Calculated properties

| Compound | Symmetry | Case | Functional | Remark | Result | experimental value |
|---|---|---|---|---|---|---|
| PbCdSn2S4 | P2/m | - | PET-OMAD-S (machine-learned potential) | - | volume per atom 23 A^3/atom | - |
| TiRuPt2Si5 | P3m1 | - | PET-OMat-S (machine-learned potential) | - | bulk modulus K 157 GPa | - |
| Zn2Al2N2SO | Pm | same cell size and shape as Zn2Ga2N2SO | r2SCAN | - | electron effective mass m* 0.26 m₀ | - |
| In3Al4As6Sb | Imm2 | - | PET-MAD-S 1.6 (machine-learned potential) | - | Debye temperature derived from elastic moduli 289.2 K | - |
| YNi2Mg3 | P6/mmm | - | r²SCAN+rVV10 | - | electronic density of states near the Fermi level (within about 0.2 eV) 0.597 states/eV per atom | - |
| Zn6SSe2Te3 | Pm | - | HSE06@PBE | - | computed VBM–CBM gap 1.9 eV | - |
| In5NAs2Sb2 | R3m | - | r²SCAN+SOC | doubtful: it includes the strain energy of another functional's geometry | ΔEf -0.1 eV atom⁻¹ | - |
| Cu2MnGeSe4 | Pmn21 | - | HSE06 | - | net magnetic moment μ 0.6 μ_B/atom | - |
| Li3CuCl6 | R3 | - | HSE06 | - | ρ_calc 2.573 g/cm³; mean distance to the closest neighbouring atom 2.393 Å; lattice parameter along the a axis 6.239 Å; unit cell dimension c 17.06 Å; ⟨dNN⟩ (Cl site, 4-fold coordination) 2.514 Å | - |
| Cu3AsS4 | P-43m | ε_biax = -1.6% in the (001) plane | LDA | - | computed VBM–CBM gap 0.0 eV | unstrained Cu3AsS4 (phase not stated): band gap 1.24 eV (298 K) |
| CS14 | R-3m | at 3 GPa | mBEEF | - | hole conductivity effective mass (directional harmonic mean) 2.719 m₀ | - |
| FeCo3Pt | P21/m | - | r²SCAN+rVV10 | doubtful: it includes the strain energy of another functional's geometry | ΔEf -0.1 eV atom⁻¹ | - |
| Mg2SSe | I-42d | - | PBEsol | - | lattice parameter along the a axis 5.796 Å; unit cell dimension c 11.56 Å; ρ_calc 2.731 g/cm³; mean distance to the closest neighbouring atom 2.481 Å | - |
| Rb2AgCrI6 | P-3m1 | spins alternating (0001) planes | PBEsol | - | max. atomic spin moment ms 2.987 μB; energy difference ΔE relative to the ferromagnetically initialised solution 4.19 meV per Cr atom | - |
| TaCoAg | Cmcm | - | r2SCAN | - | maximum distance from Ag to its first-shell neighbors 3.302 Å | - |
| chalcostibite CuSbS2 | Pnma | - | TASK | - | computed VBM–CBM gap 1.4 eV | band gap 1.4 eV (powder, diffuse reflectance) |